Calculated properties

crystal; symmetry; system; method; remark; result; experimental value
nickel selenite; Pnma, orthorhombic; -3% (001) biaxial strain; DFT (PBEsol); not the ground state; "largest spin moment on one atom 1.571 μB; energy relative to the unstrained cell 11.31 meV/atom; mean in-plane stress, positive in tension -5.956 GPa"; unstrained NiSeO3 (Pnma): ordered moment 2.11 μB (for Ni, 2.3 K, neutron powder diffraction)
Hg2Zn3S4Te; R3m, rhombohedral; -; DFT (PBEsol); -; volume 23 Å³/atom; -
CdAt2; I-42d, tetragonal; -; DFT (r2SCAN); -; mean electron effective mass 0.22 m_e; -
Cs4InCuAs2; C2/m; -; hybrid DFT (HSE06); -; density of states within about 0.2 eV of the Fermi level 0.658 states/eV per atom; -
BiAgSe2; P-421m; -; DFT (LDA); doubtful: it includes the strain energy of another functional's geometry; formation energy -0.2 eV/atom; BiAgSe2 (P-3m1): formation enthalpy -94.1 kJ/mol (298 K, EMF)
V4ZnC2As; P-6m2, hexagonal; -; DFT (PBEsol); -; "elastic constant C33 295.4 GPa; elastic constant C44 139.3 GPa; Poisson's ratio (Hill average) 0.233; longitudinal speed of sound in a polycrystal 7.306 km/s; transverse speed of sound in a polycrystal 4.308 km/s; elastic Debye temperature 627.9 K"; -
AuSbS2; Pnma; -; MACE-MPA-0+D3(BJ) (machine-learned potential); without LO-TO splitting; highest zone-center phonon frequency 309 cm-1; -
UGeSe; I4/mmm, tetragonal; -; DFT (PBEsol); -; net magnetic moment 0.6 μB/atom; -